Compound, Space group, Theory, Average volume per atom [A^3/atom], measured
monoclinic Nb10Mo, C2/m, r2SCAN, 18, -
tetragonal Hf5Ru4Ni, P4/mmm, r2SCAN, 17, -
orthorhombic ordered CdSe0.2Te0.8, Imm2, bond-order (force field), 33, -
cubic FeGe, Pm-3m, PBEsol, 12, FeGe (P213): volume = 12.89 Å³/atom (diffraction)
trigonal Zr2N, P-3m1, PBEsol, 16, -
NbSnS2Se2, P-1, rVV10, 24, -
WSSe, Pnnm, rev-vdW-DF2, 19, -
triclinic ordered Cd0.25Zn0.5Hg0.25S0.75Se0.25, P1, Stillinger-Weber (force field), 23, -